First-principles data

PBEsol run on monoclinic TiW2Ge3Si3 (No. 8) finished: D(E) averaged from about 0.2 eV below to about 0.2 eV above EF = 0.310 states/eV per atom
LDA run on AuO2 (R-3m) (remark: doubtful: it includes the strain energy of another functional's geometry) finished: ΔHf = 0.07 eV atom⁻¹
HSEsol run on cubic GeTe (Fm-3m) finished: calculated bandgap = 0.37 eV [measured: GeTe (amorphous): optical gap 0.7 eV (298 K, Tauc extrapolation, optical absorption)]
PBE+U run on K2MnFeF6 (P21/m) finished: ΔHf = -2.92 eV atom⁻¹
rev-vdW-DF2 run on monoclinic ordered Hf0.125Ti0.875Si (No. 6) finished: D(E) averaged from about 0.4 eV below to about 0.4 eV above EF = 0.398 states/eV per atom
vdW-DF-cx run on cubic Zr3Au (No. 223), on the lattice of Ta3Au finished: calculated bandgap = 0.00 eV [measured: unstrained Zr3Au (Pm-3n): band gap 0 eV (a metal, no gap)]
PET-OMat-S (machine-learned potential) run on rhombohedral HfMoC2 (No. 166) finished: ΔHf = -0.52 eV atom⁻¹
PBEsol run on SnZrSe4, two-dimensional (2D) nanosheet finished: mean nearest-neighbour (NN) spacing = 2.682 Å, geometric thickness (center to center of the outermost atoms) = 3.196 Å, cell parameter a = 3.712 Å, cell parameter along the b axis = 6.671 Å, mean Sn-site bond distance (CN = 6) = 2.718 Å
MACE-MPA-0 (machine-learned potential) run on orthorhombic HfSiO4 (No. 65), at 6 GPa finished: mean atomic volume = 9.9 Å³/atom [measured: HfSiO4 (I41/amd) at ambient pressure: volume 10.73 Å³/atom (diffraction)]
PBEsol run on rhombohedral Li4Mg2PbSn (No. 166), -3% uniaxial strain along [0001] finished: D(E) averaged from about 0.2 eV below to about 0.2 eV above EF = 0.223 states/eV per atom
r2SCAN run on hexagonal ordered Nb0.5Ta0.5N (No. 187), on the lattice of NbVN2 finished: D(E) averaged from about 0.2 eV below to about 0.2 eV above EF = 0.074 states/eV per atom
PET-OMat-S+D3(BJ) (machine-learned potential) run on orthorhombic ordered W0.25Mo0.75S2 (No. 25) finished: softest optical mode frequency at q = 0 (negative if unstable) = 26.22 cm⁻¹
PW91 run on anatase HfO2 finished: G_Hill = 42.25 GPa, Young's modulus (Voigt–Reuss–Hill average) = 117.7 GPa, stiffness matrix element C11 = 353.5 GPa, stiffness matrix element C12 = 97.80 GPa, stiffness matrix element C13 = 136.6 GPa [measured: HfO2 (P21/c): shear modulus 109.2 GPa (powder, sonic resonance at room temperature); HfO2 (monoclinic, P21/c): Young's modulus 240 GPa (298 K)]
MACE-MPA-0 (machine-learned potential) run on trigonal Tl4HfSnF12 (No. 164) finished: mean atomic volume = 18.5 Å³/atom
PW91 run on orthorhombic WPtO4 (No. 65) finished: D(E) averaged from about 0.2 eV below to about 0.2 eV above EF = 0.394 states/eV per atom
PET-MAD-S 1.6 (machine-learned potential) run on rhombohedral ZrGeSi4N8 (No. 160) (remark: without LO-TO splitting) finished: highest Γ-point phonon frequency = 941 cm⁻¹
r2SCAN run on trigonal TaVN (No. 156) (remark: doubtful: it includes the strain energy of another functional's geometry) finished: ΔHf = -0.92 eV atom⁻¹
PBEsol run on stannite-type Cu2ZnGeSe4, +3% biaxial strain in the (001) plane finished: mean atomic volume = 21.9 Å³/atom [measured: unstrained Cu2ZnGeSe4 (I-42m): volume 21.73 Å³/atom (diffraction)]
PET-MAD-S 1.6 (machine-learned potential) run on trigonal YAl2N3 (No. 164) finished: G_Hill = 136.1 GPa, Young's modulus (Voigt–Reuss–Hill average) = 335.1 GPa, stiffness matrix element C11 = 406.2 GPa, stiffness matrix element C12 = 148.3 GPa, stiffness matrix element C13 = 62.71 GPa, stiffness matrix element C33 = 511.2 GPa
r2SCAN run on triclinic CdSnSiGeO7 (No. 1), +2.4% uniaxial strain along [010] finished: cell parameter a = 4.718 Å, cell parameter along the b axis = 5.618 Å, lattice parameter c = 5.490 Å, volumetric mass density = 5.331 g/cm³, mean nearest-neighbour (NN) spacing = 1.762 Å, shortest center-to-vertex distance in the O coordination polyhedron = 1.613 Å
PW91 run on trigonal CuCo (No. 164) finished: D(E) averaged from about 0.4 eV below to about 0.4 eV above EF = 0.709 states/eV per atom, largest atomic spin magnetic moment = 1.607 μ_B
PBE run on orthorhombic LiCuO (No. 67) finished: conduction-band effective mass = 0.53 m₀
HSE03 run on tetragonal AuCuBr2 (No. 115), on the lattice of AgCuBr2 finished: calculated bandgap = 1.10 eV
r2SCAN run on orthorhombic Ti4CN3 (No. 65) finished: D(E) averaged from about 0.2 eV below to about 0.2 eV above EF = 0.364 states/eV per atom